DFT results

Ga2Al2AsSb3 in Pmm2 (Pm order) was studied in PET-OMAD-S (machine-learned potential), where its atomic volume equals 27.2 Å^3/atom.

Within OFR2, C18H10O4 in P-1 (remark: doubtful: it includes the strain energy of another functional's geometry) is found to have a heat of formation of -0.18 eV/atom.

Within r2SCAN, CdZnCu4Ge2S2Se6 in Cm (at 3 GPa) is found to have an atomic volume of 20.7 Å^3/atom.

AgYBaSe3 in Cmcm (+2% biaxial strain in the (001) plane, other dimensions held) was studied in HSE06, where its calculated energy gap equals 2.22 eV.

C4H12F4O2S2Pb2 in P-1 (at 4.5 GPa) was studied in DD-RSH-CAM, where its calculated lowest direct band-gap energy E_dir equals 6.828 eV.

Within rVV10, Ir2PtPd in P4/mmm is found to have an atomic volume of 15.4 Å^3/atom.

Cu3AgPd2 in I4/mmm (I4/mmm order with 67% unlike pairs) was studied in HSE06, where its calculated energy gap equals 0.00 eV.

Fe2P-type Pd2Si (-2% biaxial strain in the (10-10) plane) was studied in PET-OMAD-S (machine-learned potential), where its atomic volume equals 13.7 Å^3/atom. Measurements on unstrained Pd2Si (P-62m) find a volume of 13.94 Å³/atom (diffraction).

Within HSE06, ZnSe in P63mc is found to have a calculated lowest direct band-gap energy E_dir of 2.343 eV. In the lab, ZnSe (F-43m) shows a band gap of 2.69 eV (bulk, UV-Vis absorption).

La2In2O4I3Br in I4mm was studied in r²SCAN+D3(BJ) (remark: doubtful: two programs disagree under rev-vdW-DF2), where its hole eff. mass (directional harmonic avg.) equals 0.592 m_0.

Within AM05, MnNb2Zr in P4/mmm (+4.5% uniaxial strain along [110]) is found to have an average DOS within approximately ±0.2 eV of the Fermi level of 0.967 states/eV per atom and a ⟨v_F⟩ of 3.469 10⁵ m/s.

GeBi2S2Te2 in Pmm2 (at 0.5 GPa) was studied in PET-OMat-S (machine-learned potential), where its atomic volume equals 31.4 Å^3/atom.